CdHgZn2S4 (space group P3m1), P3m1 order with 10% unlike pairs by Stillinger-Weber (force field) → volume per atom 22.2 Å^3/atom
orthorhombic FeCoB (space group Fmmm, no. 69) by DFT-PBEsol → volume per atom 8.5 Å^3/atom
tetragonal Sr$_3$Ti$_2$PbO$_9$ (space group P4/mmm, no. 123) by DFT-PBE → volume per atom 13.4 Å^3/atom
gamma-Si3N4 (space group Fd-3m), +0.5% biaxial strain in the (001) plane by DFT-PBE → volume per atom 8.5 Å^3/atom; vs measured: unstrained Si3N4 (P63/m): volume 10.39 Å³/atom (150 K, diffraction)
cubic boron phosphide (space group Fm-3m, no. 225) by GFN1-xTB (tight binding) → volume per atom 10.6 Å^3/atom; vs measured: BP (F-43m): volume 11.77 Å³/atom (diffraction)
Ba2Sb2O5 (space group P21/c), -1% biaxial strain in the (001) plane by DFT-r2SCAN → volume per atom 17.6 Å^3/atom
hexagonal copper scandium oxide (space group P-6m2, no. 187), 7.5 GPa by PET-OMat-S+D3(BJ) (machine-learned potential) → volume per atom 11.6 Å^3/atom; vs measured: CuScO2 (P63/mmc) at ambient pressure: volume 12.78 Å³/atom (200 K, diffraction)
cubic ordered Al$_{0.125}$In$_{0.125}$Ga$_{0.75}$Sb (space group F-43m, no. 216) by DFT-r2SCAN → volume per atom 29.7 Å^3/atom
Pb2Zr2N3F3 (space group Pmmm) by DFT-r2SCAN → volume per atom 15.1 Å^3/atom
trigonal gadolinium scandate (space group P3m1, no. 156) by LAK → volume per atom 13.1 Å^3/atom; vs measured: GdScO3 (Pnma): volume 12.47 Å³/atom (diffraction)
Cd2Bi2Te5 (space group P-3m1), -0.75% uniaxial strain along [1-100] by rev-vdW-DF2 → volume per atom 33.7 Å^3/atom
rhombohedral ordered Sn$_{0.5}$Ge$_{0.5}$Se (space group R-3m, no. 166), (0001) in-plane biaxial strain of +1.2% by CHGNet 0.3.0 (machine-learned potential) → volume per atom 25.2 Å^3/atom
trigonal ordered Al$_{0.5}$Ga$_{0.5}$As (space group P-3m1, no. 164) by rVV10 → volume per atom 25.0 Å^3/atom
rhombohedral Ta$_5$W$_2$C$_7$ (space group R-3m, no. 166) by DFT-PBE → volume per atom 11.0 Å^3/atom
orthorhombic ordered Cs$_{0.5}$Rb$_{0.5}$SrCl$_3$ (space group Amm2, no. 38), (001) in-plane biaxial strain of +0.5% by DFT-PBE → volume per atom 34.5 Å^3/atom
orthorhombic ordered Sc$_{0.5}$In$_{0.5}$N (space group Pmmn, no. 59) by MS2 → volume per atom 12.0 Å^3/atom
rhombohedral ordered Cd$_{0.5}$Mg$_{0.5}$S$_{0.5}$Se$_{0.5}$ (space group R3m, no. 160) by DFT-PBEsol → volume per atom 25.2 Å^3/atom
SnSi7 (space group P-4m2) by DFT-PBEsol → volume per atom 21.6 Å^3/atom
cubic spinel cadmium indate, uniaxially strained by +0.5% along [110] by DFT-PBE → volume per atom 14.5 Å^3/atom; vs measured: unstrained CdIn2O4 (Fd-3m): volume 13.75 Å³/atom (diffraction)
InGa5P5As (space group P3m1), -1% uniaxial strain along [0001] by revPBE → volume per atom 22.8 Å^3/atom
monoclinic Si$_2$CGe (space group Cm, no. 8), uniaxially strained by +1% along [100] by DFT-r2SCAN → volume per atom 14.7 Å^3/atom
TiZr2MoB8 (space group Pmmm) by PET-OMat-S (machine-learned potential) → volume per atom 9.4 Å^3/atom
α-Ti$_3$C$_2$Si, uniaxially strained by +1% along [1-100] by DFT-r2SCAN → volume per atom 12.1 Å^3/atom; vs measured: unstrained Ti3C2Si (P63/mmc): volume 11.96 Å³/atom (diffraction)
Hg5STe4 (space group R3m) by PET-MAD-S 1.6 (machine-learned potential) → volume per atom 33.6 Å^3/atom
tetragonal LuAgS$_2$ (space group I4$_1$/amd, no. 141), (100) in-plane biaxial strain of +0.8% by DFT-r2SCAN → volume per atom 21.3 Å^3/atom
monoclinic ordered W$_{0.5}$Mo$_{0.5}$O$_3$ (space group P2$_1$, no. 4), (001) in-plane biaxial strain of +0.8% by PET-MAD-S 1.6 (machine-learned potential) → volume per atom 13.8 Å^3/atom
monoclinic In$_4$Al$_2$P$_3$Sb$_3$ (space group Cm, no. 8), uniaxially strained by +1.2% along [100] by DFT-PBE → volume per atom 29.0 Å^3/atom
hexagonal ordered CuSe$_{0.5}$Te$_{0.5}$ (space group P-6m2, no. 187), uniaxially strained by +0.8% along [0001] by DFT-PBEsol → volume per atom 18.1 Å^3/atom
rhombohedral Sc$_4$In$_3$N$_7$ (space group R-3m, no. 166), (0001) in-plane biaxial strain of -1% by DFT-PBE → volume per atom 11.9 Å^3/atom
berthierite (FeSb$_2$S$_4$) by DFT-r2SCAN (remark: doubtful) → volume per atom 20.4 Å^3/atom; vs measured: volume 21.77 Å³/atom (diffraction)
trigonal ordered WS$_{1.5}$Se$_{0.5}$ (space group P3m1, no. 156) by GFN1-xTB (tight binding) → volume per atom 17.4 Å^3/atom
MoRu11 (space group R32), +0.5% uniaxial strain along [1-100] by DFT-PBE → volume per atom 13.9 Å^3/atom